First-principles data

| Compound | Symmetry | System | Functional | Remark | Result | lab value |
|---|---|---|---|---|---|---|
| NaAg4Br5 | C2/m | - | MACE-MPA-0 (machine-learned potential) | - | cell volume per atom 25.6 Å^3/atom | - |
| CdHgTe2 | P3m1 | - | DFT-r2SCAN | - | cell volume per atom 35.3 Å^3/atom | - |
| monoclinic CuScSi2O6 | C2/c | - | DFT-PBE | - | cell volume per atom 14.4 Å^3/atom | - |
| AsGa2AlN4 | P-42m | - | SevenNet-l3i5 (machine-learned potential) | - | cell volume per atom 12.2 Å^3/atom | - |
| monoclinic GeSi3O8 | C2 | +1% biaxial strain in the (001) plane | DFT-PBE | - | unit-cell edge length a 7.278 Å; b-axis lattice constant 7.275 Å; lattice parameter c 7.112 Å; density 2.513 g/cm^3; nearest-neighbor distance averaged over all atoms 1.639 Å; shortest Ge–neighbor distance in the first coordination shell 1.753 Å | - |
| cubic Co4HfAl3 | Im-3m | - | DFT-r2SCAN | - | cell volume per atom 12.5 Å^3/atom | - |
| monoclinic Ta2Nb3N5 | C2/m | - | PET-OMat-S (machine-learned potential) | - | shear modulus (VRH average) 89.00 GPa; Young's modulus (Voigt–Reuss–Hill average) 242.1 GPa; Hill-averaged Poisson ratio 0.360; longitudinal acoustic velocity (polycrystalline average) 6.160 km s⁻¹; transverse elastic wave velocity in the polycrystal 2.879 km s⁻¹; Debye temperature from elastic constants 434.1 K | - |
| rhombohedral Ti3V2N5 | R-3m | +3% uniaxial strain along [0001] | DFT-r2SCAN | - | mean density of states in a window of roughly ±0.2 eV centred on E_F 0.500 states/eV per atom; uniaxial stress (+ tensile, − compressive) 12.69 GPa | - |
| chalcostibite CuSbS2 | - | +1.6% biaxial strain in the (001) plane | DFT-PBE | - | longest S bond length in the first coordination shell 2.633 Å; relative change in the (001) interplanar spacing -1.365 % | - |
| tetragonal ZrOS | P4/nmm | -3.6% biaxial strain in the (110) plane | MACE-MPA-0 (machine-learned potential) | - | cell volume per atom 13.4 Å^3/atom | unstrained ZrOS (P213): volume 15.40 Å³/atom (diffraction) |
| cubic CoZnCr4O8 | F-43m | - | PET-OMat-S (machine-learned potential) | - | cell volume per atom 10.9 Å^3/atom | - |
| InGaZnO4 | Imma | - | HSE06@PBE | - | theoretical direct band gap 3.254 eV | InGaZnO4 (R-3m): band gap 3.5 eV (single crystal) |
| β-MoB2 | R-3m | - | DFT-PBE | - | mean density of states in a window of roughly ±0.2 eV centred on E_F 0.320 states/eV per atom; ΔE (vs. P63/mmc phase) -4.52 meV per atom | - |
| trigonal Al2Cu | P-3m1 | +4.5% biaxial strain in the (11-20) plane, other dimensions held | WC | - | theoretical band gap 0.00 eV | unstrained Al2Cu (Al2Cu type, I4/mcm): band gap 0 eV (a metal, no gap) |
| hexagonal Ti | P6/mmm | at 2 GPa | AM05 | - | mean density of states in a window of roughly ±0.2 eV centred on E_F 0.965 states/eV per atom; ⟨v_F⟩ 2.277 10⁵ m/s | - |
| TiHfCN | R3m | - | MACE-MPA-0 (machine-learned potential) | - | E_f -1.39 eV/atom | - |
| PbCl2 | - | two-dimensional (2D) nanosheet | DFT (LDA) | - | electron affinity 4.54 eV | - |
| rhombohedral Ru2CoNiSi8 | R3m | - | vdW-DF-C09 | - | E_f -0.35 eV/atom | - |
| trigonal VSnSe2S2 | P3m1 | -3% uniaxial strain along [1-100] | optB88-vdW | - | net magnetic moment μ 0.18 Bohr magnetons per atom | - |
| monoclinic Mn2IrCo | C2/m | +3% biaxial strain in the (001) plane | DFT-PBEsol | not the ground state | cell volume per atom 11.7 Å^3/atom | - |
| rhombohedral GdGaAl2O6 | R3 | - | DFT-PBE | - | net magnetic moment μ 0.70 Bohr magnetons per atom | - |
| Cu2MgHfO4 | P-3m1 | - | revPBE | doubtful: it includes the strain energy of another functional's geometry | E_f -1.59 eV/atom | - |
| Li2CdSiSe4 | I-4 | -1.2% biaxial strain in the (001) plane | DFT-PBEsol | - | E(ε) − E(0) 0.761 meV per atom; average in-plane stress (σ_xx + σ_yy)/2 (tensile > 0) -0.402 GPa | - |
| monoclinic CoAg | P2/m | on the lattice of CoCu | DFT-PBE | - | net magnetic moment μ 0.71 Bohr magnetons per atom | - |
| L12 PdCu3 | Pm-3m | +2% biaxial strain in the (111) plane | MEAM (force field) | without LO-TO splitting | highest-frequency Γ mode without LO–TO splitting 205 1/cm | - |
| orthorhombic Nb2Ti2CN3 | Cmmm | -2.25% uniaxial strain along [001] | TPSS | - | mean density of states in a window of roughly ±0.2 eV centred on E_F 0.407 states/eV per atom; E(ε) − E(0) 6.216 meV per atom; uniaxial stress (+ tensile, − compressive) -8.004 GPa | - |
| trigonal Mg2Cd4S5Se | P3m1 | - | HSE06@PBE | - | theoretical direct band gap 2.342 eV | - |
| rhombohedral Ti4S7Se | R3m | - | PET-OMAD-S (machine-learned potential) | - | c44 28.46 GPa; Hill-averaged Poisson ratio 0.258; longitudinal acoustic velocity (polycrystalline average) 4.883 km s⁻¹; transverse elastic wave velocity in the polycrystal 2.789 km s⁻¹; Debye temperature from elastic constants 347.2 K | - |
| rhombohedral MgAl | R-3m | on the lattice of InAl | DFT-r2SCAN | - | mean density of states in a window of roughly ±0.2 eV centred on E_F 0.406 states/eV per atom; ⟨v_F⟩ 12.28 10⁵ m/s | - |
| Al2SeS | - | two-dimensional (2D) nanosheet | PET-OMAD-S (machine-learned potential) | without LO-TO splitting | highest-frequency Γ mode without LO–TO splitting 468 1/cm | - |
| monoclinic In2GaAl3N6 | Cm | -3.6% biaxial strain in the (001) plane | DFT-PBE | - | cell volume per atom 11.9 Å^3/atom | - |
| AgCu | P3m1 | -2.25% biaxial strain in the (11-20) plane, other dimensions held | EAM (force field) | - | E(ε) − E(0) 15.30 meV per atom; average in-plane stress (σ_xx + σ_yy)/2 (tensile > 0) -7.950 GPa | - |